DFT results

SnTiO<sub>3</sub> in P2<sub>1</sub>/m; PBEsol (remark: without LO-TO splitting); highest-frequency Γ mode without LO–TO splitting 768 cm-1; vs measured: SnTiO3 (R-3): highest zone-centre phonon = 706 cm⁻¹ (powder, 300 K, Raman)
TaRuAs in F-43m; LDA (remark: without LO-TO splitting); highest-frequency Γ mode without LO–TO splitting 253 cm-1
Ga<sub>3</sub>AlAsBi<sub>3</sub> in Pmm2; PBEsol (remark: without LO-TO splitting); highest-frequency Γ mode without LO–TO splitting 306 cm-1
Ta<sub>3</sub>Pd<sub>2</sub> in I4/mmm, under biaxial strain of -2% in the (001) plane; SevenNet-0 (machine-learned potential) (remark: without LO-TO splitting); highest-frequency Γ mode without LO–TO splitting 181 cm-1
CsTlTiF<sub>6</sub> in P312; PBEsol (remark: without LO-TO splitting); highest-frequency Γ mode without LO–TO splitting 572 cm-1
MgHfAgZn in F-43m; HSE06 (remark: without LO-TO splitting); highest-frequency Γ mode without LO–TO splitting 242 cm-1
MgZrN<sub>2</sub> in I4<sub>1</sub>/amd; r2SCAN (remark: without LO-TO splitting); highest-frequency Γ mode without LO–TO splitting 558 cm-1
Al8PAs6Sb in R3m; PBEsol (remark: without LO-TO splitting); highest-frequency Γ mode without LO–TO splitting 434 cm-1
CsAuF<sub>6</sub> in R-3m; LDA (remark: without LO-TO splitting); highest-frequency Γ mode without LO–TO splitting 631 cm-1; vs measured: CsAuF6 (R-3): highest zone-centre phonon = 640 cm⁻¹ (powder, infrared absorption)
BeCd2ZnTe4 in R3m; PBE0+SOC (remark: without LO-TO splitting); highest-frequency Γ mode without LO–TO splitting 470 cm-1
Heusler TiNi<sub>2</sub>In; r2SCAN (remark: without LO-TO splitting); highest-frequency Γ mode without LO–TO splitting 226 cm-1
Sc<sub>2</sub>WB<sub>6</sub> in P6/mmm; PBEsol (remark: without LO-TO splitting); highest-frequency Γ mode without LO–TO splitting 877 cm-1
Ag<sub>2</sub>ZnSiO<sub>4</sub> in Pc, under biaxial strain of -3% in the (001) plane; PET-MAD-S 1.6 (machine-learned potential) (remark: without LO-TO splitting); highest-frequency Γ mode without LO–TO splitting 920 cm-1
HfZr2Cu in P4/mmm; PBEsol (remark: without LO-TO splitting); highest-frequency Γ mode without LO–TO splitting 181 cm-1
rock-salt LiF, under biaxial strain of +0.8% in the (110) plane; PBEsol (remark: without LO-TO splitting); highest-frequency Γ mode without LO–TO splitting 311 cm-1; vs measured: unstrained LiF (Fm-3m): highest zone-centre phonon = 305.2 cm⁻¹
Nb<sub>2</sub>PdSi<sub>2</sub> in Immm, uniaxially strained by +0.75% along [100]; PBEsol (remark: without LO-TO splitting); highest-frequency Γ mode without LO–TO splitting 491 cm-1
MgSb<sub>4</sub>O<sub>8</sub> in P-1; HSE06 (remark: without LO-TO splitting); highest-frequency Γ mode without LO–TO splitting 675 cm-1
kappa-Co3AlC in Pm-3m; r2SCAN (remark: without LO-TO splitting); highest-frequency Γ mode without LO–TO splitting 667 cm-1
CaYPt<sub>2</sub> in P4/mmm, +1.5% [001] uniaxial strain, lateral dimensions fixed; HSE06 (remark: without LO-TO splitting); highest-frequency Γ mode without LO–TO splitting 220 cm-1
Ir<sub>2</sub>InPb in P4/mmm; MACE-MPA-0 (machine-learned potential) (remark: without LO-TO splitting); highest-frequency Γ mode without LO–TO splitting 160 cm-1
HfTiMnNi in P4mm; HSE06 (remark: without LO-TO splitting); highest-frequency Γ mode without LO–TO splitting 326 cm-1
BaMn<sub>2</sub>NAs in I4mm; HSE06 (remark: doubtful: it relaxed to a cell whose proportions differ from the given one's by over 8%; without LO-TO splitting); highest-frequency Γ mode without LO–TO splitting 419 cm-1
TiSnO<sub>4</sub> in I-4m2; PBEsol (remark: without LO-TO splitting); highest-frequency Γ mode without LO–TO splitting 761 cm-1
Ca<sub>3</sub>Ag<sub>2</sub> in Immm; HSE06 (remark: without LO-TO splitting); highest-frequency Γ mode without LO–TO splitting 179 cm-1